Simulation summary

formula  symmetry  system  functional  remark  result  experimental value
rhombohedral magnesium tin nitride  R3m, No. 160  -  PBE+D3(BJ)  -  calculated E_gap 0.00 eV  MgSnN2 (alloy, Fm-3m): band gap = 2.3 eV
orthorhombic Al3NiRu2  Cmmm, No. 65  (001) in-plane biaxial strain of +0.75%  DFT (PBEsol)  -  E_strained − E_unstrained 1.619 meV atom⁻¹; average of the two in-plane principal stresses (tension taken as positive) 2.838 GPa  -
σ-Ni2P2O7  P21/c  +2% biaxial strain in the (001) plane  PBE+U  not the ground state  calculated E_gap 3.39 eV  -
monoclinic CuVCl2F  C2/m, No. 12  at a pressure of 4.5 GPa  r2SCAN meta-GGA  -  magnetic moment 0.00 μB/atom  -
cubic strontium gallium tantalate  Fm-3m, No. 225  +3% biaxial strain parallel to (110), zero out-of-plane strain  DFT (PBEsol)  without LO-TO splitting  highest optical phonon frequency at Γ 789 1/cm  -
orthorhombic chromium(VI) oxide  Ama2, No. 40  (001) in-plane biaxial strain of -2.4%  PBE+D3(BJ)  -  E_strained − E_unstrained 3.864 meV atom⁻¹; average of the two in-plane principal stresses (tension taken as positive) -1.574 GPa  -
orthorhombic ZrSnN2  Ima2, No. 46  -  PET-OMAD-S (machine-learned potential)  -  formation enthalpy -0.79 eV/atom  -
B1 lithium chloride  -  -2% [111] uniaxial strain  HSE06 hybrid DFT  -  calculated E_gap 7.61 eV  unstrained LiCl (Fm-3m): band gap = 9.4 eV
tetragonal HfAl2SrO6  I-42m, No. 121  -  r2SCAN meta-GGA  -  atomic volume 10.1 A^3/atom  -
orthorhombic copper(I) aluminate  Pna21, No. 33  +3% biaxial strain parallel to (010), zero out-of-plane strain  DFT (PBEsol)  -  E_strained − E_unstrained 14.01 meV atom⁻¹; average of the two in-plane principal stresses (tension taken as positive) 6.865 GPa  -
tetragonal AuLi2KO2  I4mm, No. 107  +0.5% [110] uniaxial strain  DFT (PBE)  -  atomic volume 15.0 A^3/atom  -
trigonal Ti2HfN3  P-3m1, No. 164  -1% [0001] uniaxial strain  PET-OMat-S (machine-learned potential)  -  E_strained − E_unstrained 1.026 meV atom⁻¹; uniaxial stress (+ tensile, − compressive) -3.222 GPa  -